Computed values

Measurements on CuBr (F-43m) find a longitudinal speed of sound of 3.33 km/s (single crystal, low temperature, resonant Brillouin scattering) and a Debye temperature of 207 K (300 K). Calculations on gamma-copper(I) bromide with GGA-PBE yield a Poisson's ratio (Hill average) of 0.375, a longitudinal speed of sound in a polycrystal of 3.410 km/s, a transverse speed of sound in a polycrystal of 1.523 km/s and an elastic Debye temperature of 178.1 K.
Calculations on yttria (P6/mmm, no. 191) (starting from the P-62m structure) with GGA-PBE yield an energy relative to the P-3m1 structure of 139.2 meV/atom.
Calculations on Rb3FeF6 (Fm-3m, no. 225) with r²SCAN yield a largest spin moment on one atom of 4.290 μB.
With AM05, we obtain for PtNi3Si4 (Pm, no. 6) a density of states within about 0.2 eV of the Fermi level of 0.280 states/eV per atom.
Calculations on hexagonal-diamond germanium (P6_3/mmc, no. 194) ((10-10) plane strained biaxially by +2.4%) with PET-OMat-S (machine-learned potential) yield a lowest optical phonon at the zone centre (negative if imaginary) of 53.23 cm⁻¹.
Calculations on La3In4Cl (I4/mcm, no. 140) ((100) plane strained biaxially by -3%) with PET-OMat-S (machine-learned potential) yield an energy relative to the unstrained cell of 19.05 meV/atom and a mean in-plane stress, positive in tension of -3.765 GPa.
In the lab, BP (F-43m) shows a highest zone-centre phonon of 794 cm⁻¹ (zinc blende, 300 K, Raman scattering). With PBE+D3(BJ), we obtain for zincblende boron phosphide (F-43m, no. 216) (remark: without LO-TO splitting) a highest zone-center phonon frequency of 822 cm⁻¹.
Calculations on ordered K0.5Li0.5HS (P-4m2, no. 115) with r²SCAN yield a volume of 20.6 Å³ per atom.
Calculations on SnPtTe4 (P2/m) (+2% uniaxial strain along [010]) with rev-vdW-DF2 yield a density of states within about 0.2 eV of the Fermi level of 0.359 states/eV per atom.
With GGA-PBEsol, we obtain for LiAlS2 (R3m) a lowest optical phonon at the zone centre (negative if imaginary) of 81.92 cm⁻¹ and a mean electronic relative permittivity of 4.572.
Calculations on K2NiF4-type dicalcium silicate ((110) plane strained biaxially by -1%) with MACE-MPA-0 (machine-learned potential) yield an energy relative to the unstrained cell of 2.688 meV/atom and a mean in-plane stress, positive in tension of -4.038 GPa.
With DFT-LDA, we obtain for Co5Cu (P-6m2) (+3% biaxial strain in the (0001) plane) a net magnetic moment of 1.30 μB per atom.